First-principles data

Task: estimate the r2SCAN result for tetragonal RuCu8 (space group I4/mmm).
Answer: ρ 9.561 g/cm3, average nearest-neighbor distance 2.521 Å, unit-cell edge length a 7.651 Å, lattice parameter c 3.616 Å and ⟨dNN⟩ (Ru site, 12-fold coordination) 2.572 Å

Task: estimate the HISS result for trigonal Hg3SSe2 (space group P3m1) (at 2 GPa).
Answer: calculated lowest direct band-gap energy E_dir 0.375 eV

Task: estimate the PBEsol result for trigonal Ga2BAs3 (space group P3m1) (remark: without LO-TO splitting).
Answer: top zone-centre optical mode 629 1/cm

Q: What does r2SCAN+rVV10+SOC give for tetragonal TaRe3 (space group P4/nmm)?
A: The average volume per atom is 15.4 Å^3/atom.

Task: estimate the LDA result for orthorhombic cesium peroxide (space group Cmce) (+1.5% uniaxial strain along [010]).
Answer: calculated band gap 1.91 eV

Task: estimate the rev-vdW-DF2 result for orthorhombic IST (space group Immm).
Answer: calculated band gap 0.00 eV

Q: What does SevenNet-l3i5 (machine-learned potential) give for rhombohedral MgIn2HfO6 (space group R3) (remark: without LO-TO splitting)?
A: The top zone-centre optical mode is 635 1/cm.

Task: estimate the HSE06 result for Hf3WO8 (space group Immm) (remark: doubtful).
Answer: calculated lowest direct band-gap energy E_dir 0.916 eV

Q: What does PBEsol give for Cs2SrSn2Se3S (space group Cm)?
A: The transverse sound velocity vt of the polycrystalline aggregate is 1.516 km/s and the Debye temperature (elastic) is 156.7 K.

Task: estimate the r2SCAN result for rhombohedral ordered Rb0.8K0.2H (space group R-3m) (-2% biaxial strain in the (0001) plane) (remark: without LO-TO splitting).
Answer: top zone-centre optical mode 781 1/cm

In experiments on KAgC2 (P4/mmm), the highest zone-centre phonon is 1963 cm⁻¹ (Raman).
Task: estimate the r2SCAN result for tetragonal KAgC2 (space group P4/mmm) (remark: without LO-TO splitting).
Answer: top zone-centre optical mode 2015 1/cm

Experimentally, unstrained LaNbO4 (monoclinic fergusonite, C2/c) has a band gap of 4.35 eV (powder, UV-vis diffuse reflectance).
Q: What does HSE06 give for monoclinic lanthanum niobate (space group P2/c) (on the lattice of LuNbO4)?
A: The calculated lowest direct band-gap energy E_dir is 5.439 eV.

Task: estimate the PET-MAD-S 1.6 (machine-learned potential) result for orthorhombic ordered In0.6Al0.4P0.6As0.4 (space group Imm2) (-2% biaxial strain in the (001) plane).
Answer: strain-induced change in total energy 6.042 meV atom⁻¹ and avg. in-plane stress (+ = tension) -2.014 GPa

Q: What does PBEsol give for cubic SrPdTe (space group F-43m) (remark: doubtful: the gap is so narrow that the bands may be crossed or inverted)?
A: The calculated lowest direct band-gap energy E_dir is 0.145 eV.

Q: What does PBEsol give for orthorhombic Sc3Se2S (space group Immm) (+2% uniaxial strain along [001], other dimensions held)?
A: The DOS near EF (about ±0.2 eV) is 0.534 states/eV per atom, the strain-induced change in total energy is 3.310 meV atom⁻¹ and the longitudinal stress in uniaxial tension (+) or compression (−) is 2.752 GPa.

Task: estimate the PET-OMat-S (machine-learned potential) result for CaIn2P2 (space group R-3m).
Answer: lowest ω_opt(Γ) (< 0 if imaginary) 60.77 1/cm

Task: estimate the r2SCAN result for tetragonal LaPd4Ag2 (space group I4/mmm).
Answer: intrinsic resistivity at 300 K 20.0 micro-ohm cm

Q: What does rVV10 give for monoclinic Pb3Zn3Te5Se (space group Cm)?
A: The lowest ω_opt(Γ) (< 0 if imaginary) is 23.38 1/cm.

Q: What does PBEsol+SOC give for TiTaCo2Ge2 (space group P4mm)?
A: The DOS near EF (about ±0.2 eV) is 0.567 states/eV per atom.

Q: What does LDA give for monoclinic CdGa2Te2Se2 (space group C2) (remark: doubtful: it includes the strain energy of another functional's geometry)?
A: The E_f is -0.43 eV/atom.

Task: estimate the r2SCAN result for HgPb2Sn2Te5 (space group Imm2).
Answer: DOS near EF (about ±0.2 eV) 0.246 states/eV per atom

Q: What does MS2 give for triclinic VMoNi10 (space group P-1) (remark: doubtful: it includes the strain energy of another functional's geometry)?
A: The E_f is -0.05 eV/atom.

Task: estimate the r2SCAN result for rhombohedral BaIr2Cu (space group R3m) (-1.2% biaxial strain in the (0001) plane) (remark: without LO-TO splitting).
Answer: top zone-centre optical mode 232 1/cm

Task: estimate the PBEsol result for tetragonal BaMg4Ge3 (space group P4/mmm).
Answer: DOS near EF (about ±0.2 eV) 0.183 states/eV per atom, GH 39.93 GPa, VRH-averaged elastic modulus E 94.85 GPa, C11 103.4 GPa, C12 23.15 GPa and C13 27.47 GPa